Computed values

Nb2MgB6 (P6/mmm) | PBEsol (remark: without LO-TO splitting) | top optical phonon 874 cm-1
Sn2Co2Ba (I4/mmm) | SevenNet-l3i5 (machine-learned potential) | energy of formation -0.22 eV/atom
Y4NO3 (Pm-3m) | optB86b-vdW | density of states within about 0.2 eV of the Fermi level 0.282 states/eV per atom
delta-AuSn (P63/mmc) | LAK | density of states within about 0.2 eV of the Fermi level 0.306 states/eV per atom | mean Fermi velocity 11.84 10⁵ m/s
TiRh2Zn (Fm-3m) | WC | volume 13.8 Å³/atom
β-tellurium trioxide, -1% biaxial strain in the (0001) plane | PBEsol | lowest optical phonon at the zone centre (negative if imaginary) 196.6 cm⁻¹ | mean lattice thermal conductivity at 300 K 51.18 W/(m K) | lattice thermal conductivity across the c axis at 300 K 43.37 W/(m K) | lattice thermal conductivity along the c axis at 300 K 66.80 W/(m K) | mean lattice thermal conductivity at 300 K with a single isotope of each element 52.99 W/(m K)
Au3Fe (I4/mmm) | PBEsol+SOC | net moment 0.80 μB/atom; vs measured: Au3Fe (alloy, Fm-3m): saturation moment per atom 0.725 μB
Zn2Au3Sr (P6/mmm) | HISS | theoretical band gap 0.00 eV
ordered Mg0.6Zn0.4O (R-3m), +0.8% biaxial strain in the (0001) plane | r²SCAN | strain normal to the (0001) plane -0.425 %
GaIn5As2Sb4 (P3m1) | PET-OMat-S (machine-learned potential) | volume 33.3 Å³/atom
ordered Mg0.5Hg0.5S (P-4m2) | r²SCAN | mean electron mass 0.18 m_e
Al2ZnB6 (P6/mmm) | HSE12s+SOC | density of states within about 0.2 eV of the Fermi level 0.081 states/eV per atom
ZnHg6S2Se5 (R3m) | PBEsol | volume 26.9 Å³/atom
CaAl2TiO6 (R-3) | r²SCAN | mean electron mass 2.64 m_e
ZnIr3W2 (P4/mmm) | HISS | density of states within about 0.2 eV of the Fermi level 0.327 states/eV per atom
Cu2Ni3 (R-3m), at 8 GPa | HISS | density of states within about 0.2 eV of the Fermi level 0.357 states/eV per atom | spin polarisation near the Fermi level -45.18 % | largest spin moment on one atom 1.128 μB
W2SiC (Imm2) | HSE06 | lowest optical phonon at the zone centre (negative if imaginary) 156.0 cm⁻¹
HgNiYGe2 (I-4m2) | MACE-MPA-0 (machine-learned potential) | lowest optical phonon at the zone centre (negative if imaginary) -41.04 cm⁻¹
ordered InAs0.5Sb0.5 (Cm) | PBEsol | energy of formation -0.12 eV/atom
AlInSbBi (Pmm2) | r²SCAN | density 5.820 g/cm³ | mean distance to the nearest neighbour 2.755 Å | mean distance from In to its 4 nearest neighbours 2.862 Å | mean distance from Al to its 4 nearest neighbours 2.736 Å
V6N2O (P-31m) | PBEsol+DMFT | largest lasting moment of a d shell in the paramagnet 0.222 μB | largest instantaneous moment of a d shell 1.843 μB | mass enhancement of the quasiparticles 1.360
Ir2Mo (Cmcm) | SevenNet-l3i5 (machine-learned potential) | energy of formation -0.33 eV/atom
ZnCoZr (Cmcm), -1.6% uniaxial strain along [001] | MACE-MPA-0 (machine-learned potential) | volume 15.4 Å³/atom
Cu2ScLuO4 (P-3m1) | MACE-MPA-0+D3(BJ) (machine-learned potential) | energy of formation -2.54 eV/atom
ordered LaSBr0.5I0.5 (Pmm2) | r²SCAN+D4 | lowest optical phonon at the zone centre (negative if imaginary) 15.82 cm⁻¹ | mean electronic relative permittivity 4.359 | long-wavelength refractive index (mean over directions) 2.088
TiSiC2 (P3m1), -2% uniaxial strain along [0001] | HSE06 | lattice constant a 3.246 Å | lattice constant c 5.003 Å | density 3.637 g/cm³ | mean distance to the nearest neighbour 1.906 Å | shortest distance from Ti to its first shell of neighbours 1.956 Å | longest distance from Ti to its first shell of neighbours 2.092 Å
Ga3ZnN4 (P-43m) | RPA@r²SCAN | energy of mixing from ZnN and GaN in the F-43m structure 39.51 meV/atom
ordered Ge0.25Si0.75 (Cm) | PBEsol | lowest optical phonon at the zone centre (negative if imaginary) 80.94 cm⁻¹
In3PS3 (Cm), on the lattice of In3AsS3 | HSE06 | theoretical smallest direct gap 1.422 eV
Hf2Lu2O5Se2 (I4/mmm) | MACE-MPA-0 (machine-learned potential) | energy of formation -3.17 eV/atom
SnCu2Br6 (R-3), at 4 GPa | HSE06+D3 | change in volume -16.59 %
Fe3Ti2P2 (R3m) | WC | hole mass (harmonic mean over directions) 0.626 m_e